DFT results

With CHGNet 0.3.0 (machine-learned potential), we obtain for orthorhombic TaVO4 (Cmmm) an average volume per atom of 11.5 Å³ per atom.
With PBE, we obtain for orthorhombic SiGe (Pmma) (-2.4% uniaxial strain along [001]) an average volume per atom of 21.9 Å³ per atom.
With r²SCAN+D3(BJ), we obtain for Be4I5Br3 (P1) (at 0.5 GPa) a longest Be–X distance (X = first-shell neighbor) of 2.416 angstrom and a volume change of -4.761 %.
Calculations on rhombohedral ZrHfCN (R3m) with PBEsol yield an average DOS within approximately ±0.2 eV of the Fermi level of 0.238 states/eV per atom and a Fermi velocity averaged over the Fermi surface of 8.497 10⁵ m/s.
With PBE, we obtain for trigonal GeSi7C8 (P3m1) a bulk modulus of 208 GPa.
With SevenNet-l3i5 (machine-learned potential), we obtain for SnGe3Si2N8 (Pm) a θD from elastic constants of 542.7 K.
In experiments on unstrained Sr2ZnMoO6 (I4/m), the volume is 12.46 Å³/atom (diffraction). With CHGNet 0.3.0+D3(BJ) (machine-learned potential), we obtain for cubic double perovskite Sr2ZnMoO6 (+2% uniaxial strain along [001]) an average volume per atom of 12.8 Å³ per atom.
Experimentally, InSb (F-43m) has a band gap of 0.18 eV (zincblende, 298 K). Calculations on InSb (indium antimonide) with HSE06 yield a calculated Eg of 0.00 eV.
As measured, SiO2 (C2221) has a volume of 15.08 Å³/atom (diffraction). With PBE, we obtain for orthorhombic SiO2 (silica) (C222_1) an average volume per atom of 15.7 Å³ per atom.
In the lab, AlPO4 (phase not stated) shows an optical gap of 8.1 eV. With HSE03, we obtain for berlinite AlPO4 (P3121) a calculated Eg of 7.16 eV.
Calculations on orthorhombic CuAlSiO4 (I2_12_12_1) (at 3 GPa) with HSE03 yield a calculated Eg of 2.66 eV.
With PBE, we obtain for tetragonal lead titanate (+1.2% biaxial strain in the (100) plane) a strain energy Es of 1.200 meV/atom and a mean in-plane normal stress in the tension-positive convention of 1.266 GPa.
With LDA, we obtain for monoclinic MgZn2O3 (Cm) (+0.8% biaxial strain in the (001) plane) a longest O–X distance (X = first-shell neighbor) of 1.972 angstrom and a strain perpendicular to the (001) plane of -0.904 %.
With rev-vdW-DF2, we obtain for orthorhombic Ru2Br3I3 (Amm2) (+1.2% biaxial strain in the (100) plane) an average DOS within approximately ±0.2 eV of the Fermi level of 0.780 states/eV per atom.
With PBEsol, we obtain for tetragonal Ce2RuAlO6 (P4/mmm) (at 2.5 GPa) an average volume per atom of 11.0 Å³ per atom.
Calculations on Pb2TiRuO6 (Fm-3m) with SevenNet-0 (machine-learned potential) yield a lowest zone-center optical phonon frequency (negative if imaginary) of -127.2 cm^-1.